Calculated properties

We ran PBE0 on Ti3Lu4O12 in R-3 (-2% biaxial strain in the (0001) plane) and found that its theoretical Eg^dir is 5.386 eV.

We ran LDA on demicheleite-(Cl) (BiSCl) (-1.5% uniaxial strain along [010]) and found that its me* is 0.87 m0.

We ran GGA-PBE on Co5Ge2Si3 in P4/mmm (+1% biaxial strain in the (001) plane, other dimensions held) and found that its theoretical band gap Eg is 0.00 eV.

We ran PBE+D4 on P in Cmce (+1.6% biaxial strain in the (010) plane) (remark: without LO-TO splitting) and found that its ω_max(Γ) is 450 cm^-1. As measured, unstrained P (orthorhombic A17 black phosphorus, Cmce) has a highest zone-centre phonon of 467 cm⁻¹ (Raman).

We ran PET-OMAD-S (machine-learned potential) on YAlPAs in R3m and found that its formation energy is -0.67 eV/atom.

We ran HSE06@PBE on AlIn2BN4 in P3m1 (at 8 GPa) and found that its theoretical Eg^dir is 1.908 eV.

When a 2D form of HfSSe is calculated with LDA (remark: doubtful), the me* is 0.34 m0.

We ran r²SCAN on Sn3GeSi2N8 in Pm (+1.5% biaxial strain in the (100) plane, other dimensions held) and found that its average nearest-neighbor distance ⟨dNN⟩ is 1.852 angstrom, its minimum distance from Ge to its nearest neighbors is 1.840 angstrom and its first-shell Ge bond distance (max.) is 1.895 angstrom.